DFT results

monoclinic ordered W$_{0.5}$Mo$_{0.5}$S$_2$ [Pm] by GW (G₀W₀@PBE) => theoretical band gap 1.24 eV [lab value: W0.5Mo0.5S2 (alloy, P63/mmc): band gap = 1.4 eV (photoluminescence at ambient conditions)]
hexagonal NbLiNCl [P$\bar{6}$m2] by DFT-LDA => theoretical band gap 0.00 eV
tetragonal Al$_2$GaInN$_4$ [I$\bar{4}$], at 2.5 GPa by HSE06@PBE => theoretical band gap 3.39 eV
tetragonal IrMn$_3$C [P$\bar{4}$m2], on the lattice of Mn3IrN by r²SCAN => theoretical band gap 0.00 eV
ZrW3TiC5 [R3m] by rSCAN => theoretical band gap 0.00 eV
indium(II) selenide, 2D sheet, +2.4% uniaxial strain in its plane, at right angles to a shortest lattice vector, other dimensions held by GGA-PBE => theoretical band gap 1.24 eV
trigonal zirconium(IV) selenide [P$\bar{3}$m1] by r²SCAN => theoretical band gap 0.31 eV [lab value: band gap = 1.1 eV (1T)]
TiIrSi [Pnma], +3.6% uniaxial strain along [010], other dimensions held by GGA-PBE => theoretical band gap 0.00 eV
Ga6PAs5 [P3m1], -1.2% biaxial strain in the (10-10) plane by PBE0@PBE => theoretical band gap 1.93 eV
beta-tritin tetranitride by LAK => theoretical band gap 0.58 eV [lab value: Sn3N4 (Fd-3m): band gap = 1.6 eV (powder, soft X-ray absorption and emission spectroscopy)]
monoclinic Al$_4$W [Cm] by GGA-PBEsol => theoretical band gap 0.00 eV
alpha-gallium mononitride, at 12 GPa by PBE+D3(BJ) => theoretical band gap 2.36 eV [lab value: GaN (wurtzite, P63mc) at ambient pressure: band gap = 3.4 eV (at Γ)]
orthorhombic InSc$_2$N$_3$ [Immm], at 2 GPa by GGA-PBE => theoretical band gap 1.14 eV
akimotoite (magnesium metasilicate) [R$\bar{3}$], -1% uniaxial strain along [0001] by GGA-PBE => theoretical band gap 6.20 eV [lab value: unstrained MgSiO3 (enstatite, Pbca): band gap = 8.8 eV (300 K, normal-incidence specular reflectance)]
ordered AlTe₀.₂₅Se₀.₂₅S₀.₅ [Pm] by GW (G₀W₀@PBE) => theoretical band gap 2.48 eV
tetragonal SnMgO$_2$ [P4/nmm] by LDA (VWN) => theoretical band gap 1.53 eV
Pt2GeSi [P21/m], +1% biaxial strain in the (001) plane by AM05 => theoretical band gap 0.00 eV
cubic nickel disilicide [Fm$\bar{3}$m], +3% biaxial strain in the (001) plane, other dimensions held by GGA-PBE => theoretical band gap 0.00 eV
tetragonal Pb$_2$NaRbF$_6$ [P4/mmm] by HSEsol => theoretical band gap 3.80 eV
rock-salt potassium bromide, at 1 GPa by HSE => theoretical band gap 5.61 eV [lab value: KBr (Fm-3m) at ambient pressure: band gap = 7.5 eV]
orthorhombic VTaN$_2$ [Pmm2], -1% uniaxial strain along [100] by GGA-PBE => theoretical band gap 0.00 eV
trigonal cesium hexafluorostannate(IV) [P$\bar{3}$m1] by HSE06@PBE => theoretical band gap 7.91 eV
tetragonal SnCdO$_2$ [P4/nmm] by rev-vdW-DF2 => theoretical band gap 0.99 eV
tetragonal LiReSbBi [I4/mmm] by GGA-PBEsol => theoretical band gap 0.00 eV
Ta2W3CrC6 [Cm] by GGA-PBE => theoretical band gap 0.00 eV
InCu7O4 [C2/m], +2.25% biaxial strain in the (001) plane by GGA-PBEsol => theoretical band gap 0.39 eV
monoclinic ScSbSeTe$_2$ [P2$_1$/m], -1.5% biaxial strain in the (001) plane by HSE => theoretical band gap 1.33 eV
Al2CO [P3m1], on the lattice of Ga2CO by HSE => theoretical band gap 0.23 eV
rhombohedral HgSnSTe [R3m] by GGA-PBE (remark: doubtful: the gap is so narrow that the bands may be crossed or inverted) => theoretical band gap 0.10 eV
trigonal ordered Cd$_{0.5}$Zn$_{0.5}$Te [P3m1], +1.6% uniaxial strain along [1-100] by HSE06@PBE => theoretical band gap 1.51 eV
hexagonal NbGaC$_2$ [P6$_3$mc] by PBE0 => theoretical band gap 1.44 eV
orthorhombic CuCaOS [Cmcm] by AM05 => theoretical band gap 0.00 eV